Benchmark for C6H6CdN8O4 (C2/c)

Volume
- calculated, r2SCAN+rVV10: 10.56 Å³/atom
- experiment: 10.92 Å³/atom (293 K, diffraction)